Computed values

formula, symmetry, system, functional, remark, result, measured
monoclinic Ti3Nb3Ta2C6, No. 6, -, HSE06, -, mean atomic volume 12 Å³ per atom, -
hexagonal TaMoSi, No. 189, "substitutional Sb impurity at the Si site (6-fold site), 1 out of 9", optB88-vdW, doubtful: it includes the strain energy of another functional's geometry, substitution energy E_sub 3.6 eV, -
tetragonal RhPt2Ni5, No. 139, -, PBEsol, -, mean atomic volume 12 Å³ per atom, -
tetragonal ScNbGe, No. 129, "(001) surface, t_film = 22.1 Å", PET-OMAD-S (machine-learned potential), -, surface energy per unit area 1.0 J/m², -
orthorhombic MnGaAlO4, No. 63, "neutral Al-on-Ga antisite defect, 28-atom supercell", PBEsol, not the ground state; doubtful, computed width of the largest electronic gap close to EF 0.209 eV, -
Ba2CdAsP, Ima2, -, PBEsol, -, mean atomic volume 31 Å³ per atom, -
monoclinic ordered Ga0.25Al0.75N, No. 4, "substitutional Zn impurity at the Al site (site 2 of 3), 1 out of 12", r2SCAN, -, computed width of the largest electronic gap close to EF 3.896 eV; computed electronic gap between occupied and empty levels 0.000 eV, "Ga0.25Al0.75N (alloy, wurtzite, P63mc): band gap 5.25 eV (film, 300 K, deep-UV photoluminescence)"
tetragonal Y2TiPd9, No. 123, "neutral Pd-on-Y antisite defect, relative to the pure elements, supercell of 24 atoms", HSE06, doubtful: it includes the strain energy of another functional's geometry, ΔEf 3.9 eV, -